formula & symmetry & functional & result & experiment \\
\hline
As2Cl2F6 & P21/m & r2SCAN+D4 & calculated density 3.07 g/cc & - \\
RuOF$_{2}$ & C222$_{1}$ & r2SCAN meta-GGA & formation enthalpy -1.63 eV/atom & - \\
Cs3NiO2(O2)2 & C2/m & r2SCAN+U & volume per atom 23.2 Å³/atom & - \\
cubic TiS$_{2}$ & Fd-3m & DFT (PBE) & volume per atom 19.8 Å³/atom & TiS2 (C2/m): volume 39.12 Å³/atom (diffraction) \\
huanzalaite (MgWO$_{4}$) & - & DFT (PBE) & theoretical E$_{g}$ 3.33 eV & band gap 4.95 eV (77 K, excitation threshold of thermally stimulated luminescence) \\
HgO (mercury oxide) & R-3c & r2SCAN+rVV10 & theoretical E$_{g}$ 1.17 eV & HgO (Pnma): band gap 2.19 eV (powder, photoconductivity) \\
Rb2TlInTe4 & I-42m & HSE06 hybrid DFT & theoretical E$_{g}$ 1.20 eV & - \\
Ta$_{2}$NiC$_{2}$ (tantalum nickel carbide) & Immm & r2SCAN meta-GGA & calculated density 14.18 g/cc; cohesion energy 7.17 eV/atom; DOS(E$_{F}$) 0.22 per eV per atom & - \\
NbTcB (niobium technetium boride) & Cmcm & r2SCAN meta-GGA & formation enthalpy -0.53 eV/atom & - \\
EuRe$_{2}$O$_{8}$ (europium rhenium oxide) & P-3m1 & r2SCAN+rVV10 & theoretical E$_{g}$ 0.08 eV & - \\
CsCd4As3 & P4/mmm & r2SCAN+rVV10 & bulk modulus B$_{0}$ 33 GPa & - \\
(C3H7N2S3)(SCN) & P1 & r2SCAN+D4 & formation enthalpy 0.06 eV/atom & - \\